Computed values

PET-MAD-S 1.6 (machine-learned potential) run on ZnPbZr2S6 (Pmm2) finished: volume = 27.2 Å³/atom
SevenNet-0 (machine-learned potential) run on Mg3N2O8 (P21/c, monoclinic) (remark: without LO-TO splitting) finished: top optical phonon = 978 cm-1
GGA-PBEsol run on NbY (Pm-3m, cubic) finished: calculated band gap = 0.00 eV
GGA-PBEsol run on orthorhombic-I HfO2 (Pbca), +1.6% biaxial strain in the (100) plane finished: volume = 11.5 Å³/atom; vs expt.: unstrained HfO2 (Pbca): volume 11.04 Å³/atom (diffraction)
GGA-PBEsol run on FeRu (Cm, monoclinic), +1% (001) biaxial strain, out-of-plane dimension fixed (remark: doubtful) finished: mean distance to the nearest neighbour = 2.509 Å, shortest distance from Fe to its first shell of neighbours = 2.490 Å, longest distance from Fe to its first shell of neighbours = 2.638 Å
GGA-PBEsol run on KRbS3 (Cmc21, orthorhombic), -3% uniaxial strain parallel to [001] finished: static permittivity = 7.2
AM05 run on Ge3SiO8 (Cmmm) finished: calculated smallest direct gap = 2.298 eV
PET-MAD-S 1.6 (machine-learned potential) run on Al5BIn2N8 (P3m1, trigonal) finished: lowest optical phonon at the zone centre (negative if imaginary) = 49.20 cm⁻¹
PBE+D3(BJ) run on CdO, sheet finished: lowest optical phonon at the zone centre (negative if imaginary) = 71.49 cm⁻¹
PBE+D3(BJ) run on strontiofluorite (F2Sr), +1% (001) biaxial strain finished: volume = 16.7 Å³/atom; vs expt.: unstrained F2Sr (Fm-3m): volume 16.26 Å³/atom (diffraction)
EAM (force field) run on Al6TaTi (Cmmm, orthorhombic), -2% (001) biaxial strain (remark: doubtful: it relaxed to a cell whose proportions differ from the given one's by over 8%) finished: energy relative to the unstrained cell = 6.603 meV/atom, mean in-plane stress, positive in tension = -3.251 GPa
r²SCAN run on S5SeZn6 (P-4m2, tetragonal), uniaxial [110] strain of +4.5%, laterally clamped finished: calculated band gap = 2.29 eV
GGA-PBE run on ordered In0.25Ga0.25Al0.5P (P-4m2, tetragonal) finished: density = 3.399 g/cm³, mean distance to the nearest neighbour = 2.411 Å, lattice constant a = 3.969 Å, lattice constant c = 11.24 Å, mean distance from the P site to its 4 nearest neighbours = 2.433 Å
revPBE run on Cu2S3Sn (Cc, monoclinic), -3.6% uniaxial strain parallel to [010] finished: calculated band gap = 0.00 eV
GGA-PBEsol run on ordered FeS0.25Te0.75 (Pmm2, orthorhombic), -1% (100) biaxial strain finished: longest distance from Te to its first shell of neighbours = 2.555 Å, strain normal to the (100) plane = 0.490 %
GGA-PBEsol run on Al4CuIr2Ni (Cmmm, orthorhombic) finished: density of states within about 0.2 eV of the Fermi level = 0.300 states/eV per atom